First-principles data

r2SCAN+D4 run on monoclinic P2S8 (space group #15) finished: volume = 25.6 Å³ per atom
r2SCAN run on Pa3Os2RhP3 (space group P-6m2) finished: volume = 18.2 Å³ per atom
PBE+U run on orthorhombic perovskite LaMnO3 finished: volume = 12.8 Å³ per atom; vs measured: volume = 12.24 Å³/atom (diffraction)
r2SCAN+rVV10 run on triclinic HgTaOF4 (space group #2) finished: volume = 15.3 Å³ per atom
PBE run on rhombohedral Bi2O3 (space group #166) finished: volume = 20.3 Å³ per atom; vs measured: Bi2O3 (P-421c): volume = 16.88 Å³/atom (diffraction)
PBE run on YBiBr6 (space group R3) finished: volume = 42.4 Å³ per atom
r2SCAN+U run on triclinic Li3Co2(PO4)(P2O7) (space group #1) finished: volume = 11.0 Å³ per atom
r2SCAN run on orthorhombic Na3Fe2N4 (space group #62) finished: volume = 13.2 Å³ per atom
r2SCAN run on URh2GaSi (space group P4/nmm) finished: volume = 17.1 Å³ per atom
r2SCAN run on tetragonal Ca12Ni2Sn3 (space group #139) finished: volume = 30.3 Å³ per atom
r2SCAN run on hexagonal Na6LiS3Br (space group #186) finished: volume = 22.0 Å³ per atom
r2SCAN run on cubic NaZnN (space group #198) finished: volume = 13.1 Å³ per atom
r2SCAN run on tetragonal KMn2Be2As3 (space group #99) finished: volume = 19.6 Å³ per atom
r2SCAN+rVV10 run on NaNb2Se3S (space group P3m1) finished: volume = 21.1 Å³ per atom
r2SCAN+rVV10 run on VTcI6 (space group P42/m) finished: volume = 35.8 Å³ per atom
r2SCAN+U run on trirutile CoTa2O6 finished: volume = 11.5 Å³ per atom; vs measured: volume = 11.43 Å³/atom (diffraction)
HSE06+D3 run on cubic PI3 (space group #198) finished: volume = 39.0 Å³ per atom
r2SCAN+rVV10 run on monoclinic PdGa2S4 (space group #12) finished: volume = 19.4 Å³ per atom
r2SCAN+U run on cubic CsMnVO4 (space group #216) finished: volume = 22.0 Å³ per atom
r2SCAN+U run on rhombohedral CuVCl3 (space group #167) finished: volume = 20.1 Å³ per atom
r2SCAN+rVV10 run on orthorhombic RbAuSe2 (space group #71) finished: volume = 28.6 Å³ per atom
PBE run on Pt5Al2Si (space group Pbam) finished: volume = 14.8 Å³ per atom
r2SCAN+U run on tetragonal TaF5 (space group #87) finished: volume = 14.1 Å³ per atom; vs measured: TaF5 (C2/m): volume = 14.23 Å³/atom (diffraction)
r2SCAN run on triclinic Na2As2Se3S (space group #1) finished: volume = 25.9 Å³ per atom
r2SCAN+rVV10 run on Na3As-type Li3P finished: volume = 14.5 Å³ per atom; vs measured: volume = 14.63 Å³/atom (167 K, diffraction)
r2SCAN+rVV10 run on LuSeCl (space group Pmmn) finished: volume = 27.0 Å³ per atom
PBE run on W2Ru5SnB2 (space group P4/mbm) finished: volume = 13.2 Å³ per atom
r2SCAN run on orthorhombic CaTc2C2 (space group #70) finished: volume = 13.7 Å³ per atom
HSE06+D3 run on Rb2RuSF4 (space group P4/mmm) finished: volume = 22.6 Å³ per atom
r2SCAN run on tetragonal ReGaSi (space group #107) finished: volume = 13.6 Å³ per atom
PBE run on monoclinic TaW4SiB2 (space group #12), no spin finished: volume = 13.0 Å³ per atom
PBE run on orthorhombic ordered Ta0.5Nb0.5B (space group #26) finished: volume = 11.4 Å³ per atom